antiperovskite Sc₃BIn (Pm3̄m) by PBEsol → density 4.335 g/cm³, mean distance to the nearest neighbour 2.511 Å, lattice constant a 4.638 Å, mean distance from the In site to its 12 nearest neighbours 3.280 Å [experimental value: a = 4.56 Å (diffraction)]
Ba₂PbNb₃O₉ (P4/mmm) by PBEsol → density 7.471 g/cm³, mean distance to the nearest neighbour 2.196 Å, lattice constant a 4.056 Å, lattice constant c 12.22 Å, mean distance from the Nb site to its 6 nearest neighbours 2.031 Å
In₅AlBi₆ (P4̄m2) by PBEsol → density 8.944 g/cm³, mean distance to the nearest neighbour 3.084 Å, lattice constant a 4.871 Å, lattice constant c 14.52 Å, mean distance from the Al site to its 4 nearest neighbours 3.034 Å
AgBiNF (P3m1) by PBE+D3(BJ) → density 7.932 g/cm³, mean distance to the nearest neighbour 2.208 Å, lattice constant a 3.510 Å, lattice constant c 6.866 Å, mean distance from the Ag site to its 3 nearest neighbours 2.103 Å